Computed values

r2SCAN+D3(BJ)-ATM predicts that tetragonal GeSe4Zn2 (I-42m, no. 121) has a computed band gap of 2.00 eV. HSEsol gives tetragonal BaCuGaGe2 (I-4m2, no. 119) a computed band gap of 0.00 eV. vdW-DF-C09 gives orthorhombic IrPd3Ru2Zn6 (Cmmm, no. 65) a computed band gap of 0.00 eV. SOGGA gives hexagonal ordered In0.25Al0.75Se (P63mc, no. 186) a computed band gap of 0.99 eV. DFT-PBEsol gives rhombohedral Ge2La2S (R-3m, no. 166) a computed band gap of 0.00 eV. HISS gives rhombohedral CaIn2O6Sn (R3, no. 146) (under an applied pressure of 12 GPa) a computed band gap of 4.94 eV. SOGGA predicts that monoclinic CdMgS2Te3Zn3 (Cm, no. 8) has a computed band gap of 1.26 eV. HSE06+D3 predicts that Bi2Se2IBr (Pm) (+2.4% uniaxial strain along [001]) has a computed band gap of 1.85 eV. DFT-HSE06 predicts that BiSAt (P21/m) has a computed band gap of 2.08 eV. In the lab, unstrained RuAl (Pm-3m) shows a band gap of 0 eV (metallic, no gap). DFT-HSE06 predicts that CsCl-type ruthenium monoaluminide (uniaxial strain ε = -4.5% along [111]) has a computed band gap of 0.00 eV. DFT-HSE06 gives rhombohedral Se2SnSr (R-3m, no. 166) a computed band gap of 1.58 eV. DFT-HSE06 gives monoclinic lutetium orthotantalate (LuTaO4) (C2/m, no. 12) a computed band gap of 5.41 eV. sX-LDA gives cubic AsPtSc (F-43m, no. 216) (lattice fixed to that of ScPtSb) a computed band gap of 0.00 eV. DFT (LDA) predicts that monoclinic CdGeI4 (P2/m, no. 10) has a computed band gap of 1.43 eV. DFT-r2SCAN predicts that monoclinic La3S3Sc2Se3Y (Cm, no. 8) has a computed band gap of 0.00 eV. As measured, MgTe (F-43m) has a band gap of 3.4 eV (zincblende, direct, low temperature). DFT-HSE06 predicts that MgTe (F-43m) has a computed band gap of 3.27 eV. DFT-HSE06 predicts that orthorhombic GaRuTi (Imma, no. 74) (lattice fixed to that of ScRuGa) has a computed band gap of 0.00 eV. rVV10 predicts that Fe4Pt5 (I4/mmm) has a computed band gap of 0.00 eV. vdW-DF2 predicts that MgCdZnSe3 (P1) has a computed band gap of 0.92 eV. DFT-HSE06 predicts that monoclinic ordered Hg0.5Cd0.5Te (Cm, no. 8) has a computed band gap of 0.67 eV. DFT-PBEsol predicts that monoclinic As2B3GaSb2 (Cm, no. 8) (uniaxial strain ε = +2% along [010]) has a computed band gap of 0.00 eV. HISS predicts that NiSi2 (Fm-3m) (+2.25% biaxial strain in the (110) plane) has a computed band gap of 0.00 eV. Measurements on Mg3N2 (Ia-3) find a band gap of 2.8 eV. DFT-HSE06 gives Mg3N2 (P-3m1) a computed band gap of 2.83 eV. DFT (LDA) gives orthorhombic Ba4Cl5P (Immm, no. 71) a computed band gap of 1.41 eV. DFT-PBEsol predicts that GeSi5 (P3m1) has a computed band gap of 0.43 eV. PBEsol+SOC predicts that SrPo (Fm-3m) has a computed band gap of 0.66 eV. Measurements on unstrained CdO (Fm-3m) find an optical gap of 2.1 eV (mostly optical data, may exceed electronic gap). DFT-r2SCAN predicts that monteponite (cadmium(II) oxide) (under biaxial strain of +1.6% in the (001) plane, other dimensions fixed) has a computed band gap of 0.00 eV. DFT-HSE06 predicts that L-antimony(III) oxide fluoride has a computed band gap of 4.13 eV. WC gives tetragonal Ba2Ca6La3Sr (I4mm, no. 107) a computed band gap of 0.00 eV. Experiment gives In0.75Ga0.25As (alloy, F-43m) a band gap of 0.57 eV (13 K, photoluminescence). DFT-HSE06 predicts that luzonite-type In0.75Ga0.25As (P-43m, no. 215) has a computed band gap of 0.50 eV. Experimentally, unstrained CeO2 (Fm-3m) has a band gap of 3.19 eV. r2SCAN0+SOC predicts that ceria (CeO2) (Fm-3m) (-1.5% biaxial strain in the (110) plane) has a computed band gap of 4.53 eV. DFT (LDA) gives tetragonal ordered Sc0.5Al0.5N (I41/amd, no. 141) ((110) biaxial strain, ε = -3%) a computed band gap of 0.59 eV.